Simulation summary

* cubic pyrochlore Ta2Ca2O7, at 2.5 gigapascals: GAM (remark: without LO-TO splitting) ω_max(Γ) 869 cm^-1
* monoclinic WO3 [P21/c]: PET-OMat-S (machine-learned potential) (remark: doubtful; without LO-TO splitting) ω_max(Γ) 1012 cm^-1
* Au2CrO2 (gold chromium oxide) [P-3m1], under biaxial strain of -0.5% in the (0001) plane: r²SCAN (remark: without LO-TO splitting) ω_max(Γ) 579 cm^-1
* LaTi2Ga4 intermetallic [I4/mmm]: PET-OMat-S (machine-learned potential) (remark: without LO-TO splitting) ω_max(Γ) 263 cm^-1
* Al2In3P3As2 [R3m], at 1.5 gigapascals: r²SCAN (remark: without LO-TO splitting) ω_max(Γ) 448 cm^-1
* Rh4Ni2AlIn5 [I4/mmm], on the lattice of Co4Ni2AlIn5: GGA-PBEsol (remark: without LO-TO splitting) ω_max(Γ) 309 cm^-1
* BaCo2F6 (barium cobalt fluoride) [P-31m], under uniaxial strain of +1.6% in the [11-20] direction: r²SCAN (remark: without LO-TO splitting) ω_max(Γ) 448 cm^-1
* Cu5Au [C2/m]: PET-MAD-S 1.6 (machine-learned potential) (remark: without LO-TO splitting) ω_max(Γ) 229 cm^-1
* In2GaAlP3Sb [Cm], +1% biaxial strain in the (001) plane: PET-OMAD-S (machine-learned potential) (remark: without LO-TO splitting) ω_max(Γ) 376 cm^-1
* TaNiCuZn intermetallic [F-43m]: PET-OMat-S (machine-learned potential) (remark: without LO-TO splitting) ω_max(Γ) 205 cm^-1
* Cu3SbS4 [P-43m]: r²SCAN (remark: without LO-TO splitting) ω_max(Γ) 304 cm^-1 [lab value: Cu3SbS4 (I-42m): highest zone-centre phonon 344 cm⁻¹ (film, Raman)]
* K5H4F [R-3m], +1.2% [0001]/[11-20] shear strain: r²SCAN (remark: without LO-TO splitting) ω_max(Γ) 811 cm^-1
* MnGaSi [I4/mmm]: HISS (remark: without LO-TO splitting) ω_max(Γ) 530 cm^-1
* CrB-type ScSi, at 7.5 gigapascals: GGA-PBEsol (remark: without LO-TO splitting) ω_max(Γ) 438 cm^-1
* Y2LuAlO (yttrium lutetium aluminum oxide) [P4/mmm], at 15 gigapascals: MACE-MPA-0 (machine-learned potential) (remark: without LO-TO splitting) ω_max(Γ) 486 cm^-1
* ScCu4Zn intermetallic [F-43m]: PET-OMat-S (machine-learned potential) (remark: without LO-TO splitting) ω_max(Γ) 331 cm^-1